crystal & space group & system & functional & remark & highest-frequency Γ mode without LO–TO splitting [cm-1] & experiment \\
\hline
V$_4$Mo & R-3m & under 8 GPa & hybrid DFT (HSE06) & doubtful: the k-mesh, or the interpolation on it, may be too coarse; without LO-TO splitting & 284 & - \\
NaBrF$_2$ & P6$_3$/mmc & under 12 GPa & PET-OMAD-S (machine-learned potential) & without LO-TO splitting & 594 & - \\
FeCo$_2$NiN & P4/mmm & - & DFT-PBEsol & without LO-TO splitting & 679 & - \\
Zr$_2$VMo$_2$ & R-3m & at the lattice parameters of Ti$_2$VMo$_2$ & PET-MAD-S 1.6 (machine-learned potential) & without LO-TO splitting & 277 & - \\
galena (PbS) & - & (111) biaxial strain, ε = +2% & PET-OMAD-S (machine-learned potential) & without LO-TO splitting & 75 & unstrained PbS (Fm-3m): highest zone-centre phonon = 65 cm⁻¹ (at 300 K) \\
Sn3SeS5 & R3 & - & rVV10 & without LO-TO splitting & 304 & - \\
SOI$_2$ & P2$_1$/m & at the lattice parameters of SOBr$_2$ & rVV10 & without LO-TO splitting & 1097 & - \\
HfTi$_2$Ru$_3$Al$_6$ & Imm2 & - & DFT-PBEsol & without LO-TO splitting & 396 & - \\
VPd$_2$ & Immm & -1.6% [001] uniaxial strain & MEAM (force field) & without LO-TO splitting & 259 & - \\
CsCl-type PdAl & - & (001) biaxial strain, ε = +2.4% & DFT-PBEsol & doubtful: the k-mesh, or the interpolation on it, may be too coarse; without LO-TO splitting & 229 & - \\
In$_4$NAs$_2$Bi & I-4 & - & DFT (r2SCAN) & without LO-TO splitting & 449 & - \\
MgZn$_2$O$_3$ & I4/mmm & under 1.5 GPa & DFT-PBEsol & without LO-TO splitting & 519 & - \\
ordered CsK$_{0.5}$Rb$_{0.5}$PtC$_2$ & Cm & (010) biaxial strain, ε = -2% & DFT (r2SCAN) & without LO-TO splitting & 1908 & - \\
LiSrZnF6 & P312 & +1.5% biaxial strain in the (0001) plane, other dimensions held & MACE-MPA-0 (machine-learned potential) & without LO-TO splitting & 393 & - \\
K$_2$YRuO$_6$ & Fm-3m & - & DFT (r2SCAN) & without LO-TO splitting & 816 & - \\
CdSiO$_3$ & R-3 & - & DFT (r2SCAN) & without LO-TO splitting & 788 & - \\